Crystal  Space group  Case  Theory  Remark  Result  measured
Hf3ZrO8  Cmmm  at 5 GPa  PBE0@PBE  -  calculated smallest direct gap 6.185 eV  -
CdInAlO4  R3m  (0001) plane strained biaxially by +0.75%  LDA  -  energy relative to the unstrained cell 0.976 meV/atom; mean in-plane stress, positive in tension 1.710 GPa  -
AlB3N3P  Cm  -  PET-OMat-S (machine-learned potential)  -  bulk modulus 214 GPa  -
cadmium telluride (CdTe)  -  (110) plane strained biaxially by -0.5%  PBEsol  -  density 5.854 g/cm³; mean distance to the nearest neighbour 2.805 Å; shortest distance from Cd to its first shell of neighbours 2.805 Å; longest distance from Cd to its first shell of neighbours 2.808 Å; strain normal to the (110) plane 0.478 %  unstrained CdTe (F-43m): density = 5.85 g/cm³ (300 K)
CsMnTiF7  Cmcm  -  PBE+U  -  formation energy -3.39 eV/atom  -
wurtzite zinc sulfide  P63mc  +2.4% uniaxial deformation along [11-20]  Stillinger-Weber (force field)  -  lowest optical phonon at the zone centre (negative if imaginary) 84.34 cm⁻¹  -
Sc2AlBiO6  R3  -  PBEsol  doubtful: it includes the strain energy of another functional's geometry  formation energy -2.74 eV/atom  -
Ta2HfNbV2C4  Pm  -  revTPSS  -  formation energy -0.64 eV/atom  -
BaNi4PbSi2  P-6m2  fixed CaNi4PbSi2 cell  PBEsol  -  density of states within about 0.2 eV of the Fermi level 0.615 states/eV per atom  -
lead chloride (PbCl2)  -  isolated sheet  r²SCAN  -  electron affinity 4.12 eV  -
CdZn2O3  Imm2  (100) plane strained biaxially by +1.5%  PBE  -  longest distance from Zn to its first shell of neighbours 2.025 Å; strain normal to the (100) plane -1.442 %  -
LaScIn6  P4/mmm  -  SevenNet-l3i5 (machine-learned potential)  -  lowest optical phonon at the zone centre (negative if imaginary) 47.03 cm⁻¹  -
hexagonal diamond silicon  P63/mmc  -  GFN1-xTB (tight binding)  -  volume 22.0 Å³/atom  Si (Fd-3m): volume = 20.02 Å³/atom (diffraction)
Li8GeO6  P63cm  -  PET-OMat-S (machine-learned potential)  -  bulk modulus 74 GPa  -
Fe3Rh2Co3Ga2  P4mm  -  MACE-MPA-0 (machine-learned potential)  -  bulk modulus 192 GPa  -
VOTe  Pmn21  -  r²SCAN  doubtful: it includes the strain energy of another functional's geometry  formation energy -1.44 eV/atom  -
NdY2O4Cl  P4/mmm  -  SevenNet-0 (machine-learned potential)  -  elastic constant C11 149.2 GPa; elastic constant C12 59.97 GPa; elastic constant C13 21.21 GPa; elastic constant C33 91.93 GPa; elastic constant C44 -30.01 GPa  -
CuSbBr2I2  P2/m  at 1.5 GPa  r2SCAN+D3(BJ)  doubtful  hole mass (harmonic mean over directions) 0.927 m_e  -
zinc blende indium nitride  -  -  HSE06  -  calculated band gap 0.35 eV  band gap = 0.61 eV (zincblende, direct)
SnMoS4  P3m1  -  rev-vdW-DF2  -  lattice constant a 3.472 Å; lattice constant c 11.72 Å; density 4.652 g/cm³; mean distance to the nearest neighbour 2.502 Å  -
MnTiO3  R3c  -  BLYP  -  hole mass (harmonic mean over directions) 4.870 m_e; largest spin moment on one atom 4.262 μB  ordered moment = 3.9 μB (for Mn, at 2 K, by neutron diffraction)
HfZr4CN4  R-3m  -  MACE-MPA-0 (machine-learned potential)  -  shear modulus (Hill average) 148.2 GPa; Young's modulus (Hill average) 374.1 GPa; elastic constant C11 453.0 GPa; elastic constant C12 159.5 GPa; elastic constant C13 175.3 GPa; elastic constant C33 431.9 GPa  -
Sn5C3  Pm  at 3 GPa  SCAN  -  density of states within about 0.2 eV of the Fermi level 0.319 states/eV per atom  -
InAl3N4  P3m1  (0001) plane strained biaxially by -1%  GW (G0W0@PBE)  -  calculated smallest direct gap 2.514 eV  -
NiAs-type chromium arsenide  -  -  PBEsol  -  lattice constant a 3.580 Å; lattice constant c 5.520 Å; density 6.880 g/cm³; mean distance to the nearest neighbour 2.485 Å  CrAs (B31 (MnP type), Pnma): density = 6.81 g/cm³
niobium nitride (NbN)  Fm-3m  -  PBE  -  density of states within about 0.2 eV of the Fermi level 0.457 states/eV per atom; mean Fermi velocity 8.638 10⁵ m/s; shear modulus (Hill average) 123.7 GPa; Young's modulus (Hill average) 327.1 GPa; elastic constant C11 638.7 GPa; elastic constant C12 140.3 GPa  shear modulus = 165 GPa (Voigt average of elastic constants measured by neutron scattering), Young's modulus = 400 GPa (sound velocity), C11 = 608 GPa (295 K, neutron scattering), C12 = 134 GPa (295 K, neutron scattering)
Ba2SrTi3O9  Cmmm  +2.4% uniaxial strain along [100], other dimensions held  r²SCAN  -  mean distance to the nearest neighbour 2.154 Å; shortest distance from Ba to its first shell of neighbours 2.813 Å; longest distance from Ba to its first shell of neighbours 2.877 Å  -
SiGe  R-3m  -  GFN1-xTB (tight binding)  -  shear modulus (Hill average) 38.21 GPa; Young's modulus (Hill average) 98.29 GPa; elastic constant C11 133.0 GPa; elastic constant C12 50.56 GPa; elastic constant C13 45.62 GPa; elastic constant C33 139.3 GPa  -
Mg4ZrSnO8  P2/m  (001) plane strained biaxially by +3%  HSE06@PBE  -  calculated smallest direct gap 4.902 eV  -
B3 aluminum phosphide  -  +1.2% uniaxial deformation along [110]  HSE06@PBE  -  calculated smallest direct gap 3.866 eV  unstrained AlP (zincblende, F-43m): smallest direct gap = 3.63 eV (4 K, optical)
WMoSe4  -  isolated sheet  LDA  -  ionization potential 5.47 eV  -
4H-SiC  P63mc  started as P63mc  LDA  -  calculated smallest direct gap 3.316 eV  SiC (3C, F-43m): smallest direct gap = 6.0 eV (298 K)